Simulation summary

CdZn2O3 (space group P3m1), same cell size and shape as MgZn2O3 by vdW-DF-C09 (remark: doubtful: the gap is so narrow that the bands may be crossed or inverted) -> calculated smallest direct gap 0.111 eV
B1 CrN by PBEsol (remark: not the ground state) -> density of states within about 0.2 eV of the Fermi level 1.243 states/eV per atom, mean Fermi velocity 2.419 10⁵ m/s, spin polarisation near the Fermi level 57.30 %, shear modulus (Hill average) 98.47 GPa, Young's modulus (Hill average) 255.6 GPa, elastic constant C11 441.3 GPa; vs observed: Young's modulus 400 GPa (B1-NaCl); CrN (Fm-3m): C11 540 GPa (film, X-ray diffraction strain analysis of a polycrystalline coating)
Ni2InSn (space group Fm-3m) by SCAN -> density of states within about 0.2 eV of the Fermi level 0.322 states/eV per atom, mean Fermi velocity 8.233 10⁵ m/s
SnC (space group P3m1) by r2SCAN -> formation energy 0.69 eV/atom
Ba2TiNbO6 (space group P4/mmm) by r2SCAN -> formation energy -3.28 eV/atom
SrCaTi2O6 (space group Fm-3m) by PBEsol -> lattice constant a 7.726 Å, density 4.601 g/cm³, mean distance to the nearest neighbour 2.091 Å
Ni5Ge2Al3 (space group P4/mmm) by PET-OMat-S (machine-learned potential) -> bulk modulus 144 GPa
BaSrHf2O6 (space group Fm-3m) by PBE (remark: doubtful: the cell's symmetry or starting geometry may have kept it from a lower structure) -> hole mass (harmonic mean over directions) 1.183 m_e
NiAs-type NiBi, uniaxial strain ∥ [0001]: -2% by r2SCAN -> lattice constant a 4.153 Å, lattice constant c 5.127 Å, density 11.61 g/cm³, mean distance to the nearest neighbour 2.641 Å, shortest distance from Ni to its first shell of neighbours 2.563 Å, longest distance from Ni to its first shell of neighbours 2.719 Å; vs observed: unstrained NiBi (NiAs type, P63/mmc): a = 4.07, c = 5.35 Å
ScGa2AlO6 (space group R3) by SevenNet-l3i5 (machine-learned potential) -> shear modulus (Hill average) 84.76 GPa, Young's modulus (Hill average) 221.6 GPa, elastic constant C11 342.0 GPa, elastic constant C12 159.9 GPa, elastic constant C13 109.9 GPa, elastic constant C33 293.1 GPa
Mg2Zn3O5 (space group Imm2), -0.75% biaxial strain in the (001) plane by LDA -> calculated band gap 1.76 eV; vs observed: Zn0.6Mg0.4O (alloy, wurtzite, P63mc): optical gap 4.35 eV (film, 298 K, direct-gap plot, excitonic edge, barrier layer, optical transmittance)
CoPt (space group Pm-3m) by SCAN -> net magnetic moment 1.21 μB/atom; vs observed: CoPt (P4/mmm): net moment 1.2 μB/atom